Calculated properties

When MgO3Ti (R-3) is measured, the bulk modulus is 161 GPa (single crystal, high-pressure single-crystal X-ray diffraction). geikielite (MgO₃Ti) (space group R-3) was studied in revPBE, where its incompressibility equals 150 GPa.
When CO3Sr (Pnma) is measured, the bulk modulus is 59 GPa (strontianite (aragonite type), single crystal, 298 K, adiabatic, aggregate from single-crystal stiffnesses, Brillouin spectroscopy). strontianite (CO₃Sr) was studied in HSEsol, Reuss's bound, as under hydrostatic pressure, where its incompressibility equals 63 GPa.
In experiments on BH4Na (P42/nmc), the bulk modulus is 22.2 GPa (tetragonal). BH₄Na (space group P4₂/nmc) was studied in optB86b-vdW, where its incompressibility equals 22 GPa.
As measured, V3Si (Pm-3n) has a bulk modulus of 177 GPa. Within B3LYP, A15 V3Si (space group Pm-3n) is found to have an incompressibility of 189 GPa.